Computed values

Crystal & Symmetry & Case & observed & Method & Volume [Å³ per atom] \\
\hline
Au$_{5}$YBa$_{2}$S$_{6}$ & C2/m & - & - & GGA-PBEsol & 22 \\
AgRh$_{2}$Y$_{3}$ & P4/mmm & - & - & r²SCAN & 21 \\
LiAsCO & Cmcm & - & - & HSE06+D3(BJ) & 17 \\
Sn$_{7}$Se$_{2}$Te$_{5}$ & C2/m & - & - & LDA & 29 \\
PtAu3 & P4/mmm & - & - & EAM (force field) & 17 \\
CaSrBaTeO$_{6}$ & Cm & - & - & GGA-PBEsol & 14 \\
Al$_{2}$GaIn$_{3}$N$_{6}$ & P3m1 & - & - & PET-MAD-S 1.6+D3(BJ) (machine-learned potential) & 13 \\
Bi$_{2}$Pd$_{8}$PtNi & C2/m & - & - & GGA-PBEsol & 16 \\
LiPd2H & Fd-3m & - & - & mBEEF & 15 \\
Zn$_{2}$Pt$_{3}$Mo & P4/mmm & - & - & HSE & 15 \\
HfLi$_{2}$I$_{6}$ & P-31m & - & - & HSE06+D3 & 35 \\
ZrKCs$_{2}$OH$_{5}$ & I4mm & - & - & r²SCAN & 21 \\
GaHf$_{2}$C & R-3m & - & - & r²SCAN & 16 \\
theta-aluminium oxide & C2/m & ε_[010] = -1.5%, uniaxial & unstrained Al2O3 (C2/m): volume = 9.37 Å³/atom (diffraction) & rigid-ion Morse (force field) & 9 \\
ordered Si$_{0.5}$Ge$_{0.25}$Sn$_{0.25}$ & Fmm2 & - & - & LDA & 25 \\
Pb4Se3S & Cm & - & - & r²SCAN & 37 \\
AlCaAs & I4/mmm & - & - & OFR2 & 21 \\
IrRuBaAs$_{2}$ & I-4m2 & - & - & r²SCAN & 22 \\
CdGePAs & I2$_{1}$2$_{1}$2$_{1}$ & - & - & GGA-PBEsol & 24 \\
NiFe$_{2}$Pt & R-3m & - & - & HSE & 13 \\
Ga$_{2}$Au$_{2}$Ba & I4/mmm & ε_[001] = +2.25%, uniaxial & - & mBEEF & 23 \\
TiTa$_{2}$Si$_{2}$C$_{5}$ & P3m1 & biaxial ε$_{∥}$ = -3%, (11-20) plane & - & HSE & 12 \\
Ca2Zn4AlGa3 & C222 & - & - & GGA-PBEsol & 18 \\
TiRhAl2 & P4/mmm & - & - & LDA & 14 \\
Ga$_{2}$Se$_{5}$ & I4/m & - & - & r²SCAN & 25 \\
BaAg2SiS4 & I222 & - & - & GGA-PBEsol & 22 \\
Pd$_{3}$Mg$_{2}$Ca & P4/mmm & - & - & optPBE-vdW & 18 \\
ordered Si$_{0.5}$Sn$_{0.5}$ & P6$_{3}$mc & - & - & MACE-MPA-0 (machine-learned potential) & 27 \\
RuInAs & P-62m & - & - & TM & 17 \\
PtMn$_{2}$Ge & P4/mmm & - & - & HSE & 16 \\
ZnNa$_{2}$GeSe$_{4}$ & Pc & - & - & r²SCAN & 27 \\
TaRu3Zn2 & P4/mmm & - & - & HSE & 14 \\